DFT results

LaAu2AgAl2 (space group P-3m1), (11-20) surface, 11.0 Å film by LDA => work function 4.24 eV
ordered Cu<sub>3</sub>In<sub>0.5</sub>Ga<sub>0.5</sub> (space group P-6m2, No. 187), neutral antisite In on the Cu sublattice (site 2 of 2), 24-atom supercell by r2SCAN => density of states within about 0.4 eV of the Fermi level 0.287 states/eV per atom
Y5S7 (space group C2/m), Se substituting for S (site 2 of 4), 1 in 21 by OFR2 => density of states within about 0.4 eV of the Fermi level 0.174 states/eV per atom
ordered WS<sub>1.4</sub>Se<sub>0.6</sub> (space group Cm, No. 8), nanosheet, 2-layer-thick film by r2SCAN+D3(BJ) (remark: doubtful) => electron affinity 3.75 eV
NbBe<sub>3</sub> (space group R-3m, No. 166), Hf atom occupying a Nb lattice site (16-fold site), site fraction 1/12 by LAK (remark: doubtful: it includes the strain energy of another functional's geometry) => substitution energy 0.49 eV
AlAg<sub>2</sub>Pd<sub>2</sub>(110) (space group I4/mmm, No. 139), 6.1 Å thick by MS0 => work function 4.43 eV
ZnAuRh<sub>2</sub>Ba<sub>4</sub>(11-20) (space group P-6m2, No. 187), 6.8 Å thick by PBEsol (remark: doubtful) => density of states within about 0.2 eV of the Fermi level 0.669 states/eV per atom
LaBi2AlO6 (space group R3), neutral O vacancy (3-fold site), 30-atom cell, from the pure elements by HSE06 (remark: doubtful: it includes the strain energy of another functional's geometry) => defect formation energy 3.41 eV
Sn<sub>4</sub>Ga<sub>3</sub>MgSr<sub>2</sub> (space group C222, No. 21), Sb atom occupying a Sn lattice site (site 1 of 3), site fraction 1/12 by PBEsol => density of states within about 0.4 eV of the Fermi level 0.363 states/eV per atom
ordered Rb<sub>0.5</sub>Li<sub>0.5</sub>Br (space group P4/nmm, No. 129) by PBEsol (remark: without LO-TO splitting) => top optical phonon 369 cm⁻¹
Ni<sub>2</sub>WTiSi<sub>2</sub>(010) (space group P2<sub>1</sub>/m, No. 11), 9.0 Å thick by HISS => density of states within about 0.2 eV of the Fermi level 0.351 states/eV per atom
Bi<sub>2</sub>Sn<sub>2</sub>Cu<sub>3</sub>Au (space group P3m1, No. 156), neutral antisite Sn on the Au sublattice, 32-atom supercell by PBEsol => mean outward shift of the defect site's first shell of neighbours 0.097 Å, largest shift of a host atom 0.145 Å
PtNi2Cu3 (space group Cm), neutral Pt-on-Cu antisite (site 3 of 3), 36-atom cell by r2SCAN => largest spin moment on one atom 0.665 μB
NiCuTl<sub>2</sub>F<sub>6</sub> (space group P4/mmm, No. 123) by PBEsol (remark: not the ground state; doubtful) => density of states within about 0.4 eV of the Fermi level 0.384 states/eV per atom, spin polarisation near the Fermi level -16.47 %, largest spin moment on one atom 1.582 μB
RbLiSe (space group P4/nmm), (100) surface, 16.0 Å film by vdW-DF-C09 (remark: doubtful: it includes the strain energy of another functional's geometry) => surface energy 0.53 J/m²
ordered Mg<sub>0.25</sub>Zn<sub>0.75</sub>S (space group P3m1, No. 156), neutral S vacancy (site 8 of 8), 48-atom supercell, elemental reference states by PET-OMat-S (machine-learned potential) (remark: doubtful) => defect formation energy 3.57 eV
HfTiSe2Te2 (space group P3m1) by SCAN+rVV10 => density of states within about 0.4 eV of the Fermi level 0.369 states/eV per atom
Al<sub>6</sub>MnSi<sub>2</sub>(10-10) (space group P-62m, No. 189), 17.7 Å thick by HSE12s (remark: doubtful) => work function 3.62 eV
SnGa<sub>4</sub>Zn<sub>3</sub>Ca<sub>2</sub> (space group P-4m2, No. 115), neutral Zn vacancy (5-fold site), 30-atom supercell by HSE06 => density of states within about 0.4 eV of the Fermi level 0.264 states/eV per atom
A15 SnNb<sub>3</sub>, Zr atom occupying a Nb lattice site, site fraction 1/24 by N12 (remark: doubtful: the cells may differ in a second way, such as a distortion that only some of them made, so their differences needn't come from the stated change) => density of states within about 0.4 eV of the Fermi level 1.181 states/eV per atom
W2NiB2 (space group Immm), (010) surface, 4.5 Å film by HSE12s => ionization potential 5.19 eV
half-Heusler RuHfSb(110), 13.2 Å thick by r2SCAN+SOC => surface energy 1.54 J/m²
CrSrO<sub>4</sub> (space group I4<sub>1</sub>/a, No. 88), vanadium atom occupying a Cr lattice site, site fraction 1/4 by HSE06 => calculated widest gap near the Fermi level 2.937 eV, calculated gap between filled and empty levels 0.828 eV, net spin moment of the cell 1 μB, largest spin moment on one atom 0.255 μB [experimental value: undoped CrSrO4 (monazite-type, P21/c): band gap 2.45 eV (optical absorption)]
Sn<sub>2</sub>IrLa<sub>6</sub>(10-10) (space group P-62m, No. 189), 22.0 Å thick by PBEsol => surface energy 0.89 J/m²
SnGaAg<sub>14</sub> (space group Amm2, No. 38) by r2SCAN+SOC => density of states within about 0.4 eV of the Fermi level 0.272 states/eV per atom
NiSb<sub>2</sub>O<sub>6</sub> (space group P4<sub>2</sub>/mnm, No. 136) by PBEsol => bulk modulus 190 GPa
HfCo2 (space group Fd-3m), neutral Co-on-Hf antisite, 24-atom cell by r2SCAN => mean outward shift of the defect site's first shell of neighbours -0.054 Å, largest shift of a host atom 0.214 Å
Co<sub>4</sub>ScSb<sub>2</sub>(100) (space group P4<sub>2</sub>/mnm, No. 136), 10.9 Å thick by r2SCAN => work function 4.50 eV
Cs<sub>2</sub>GeI<sub>4</sub>(100) (space group I4/mmm, No. 139), 14.5 Å thick by HSEsol => electron affinity 3.65 eV
Hf3ZrS7Se (space group P3m1) by DD-RSH-CAM => calculated widest gap near the Fermi level 1.476 eV, calculated gap between filled and empty levels 1.476 eV
Al<sub>4</sub>InTe<sub>7</sub> (space group Pmn2<sub>1</sub>, No. 31), Pb atom occupying an Al lattice site (site 2 of 2), site fraction 1/16 by PET-MAD-S 1.6 (machine-learned potential) => substitution energy 0.21 eV
ordered CdGeAs<sub>0.5</sub>P<sub>1.5</sub> (space group C2, No. 5) by HSE06 => calculated band gap 1.38 eV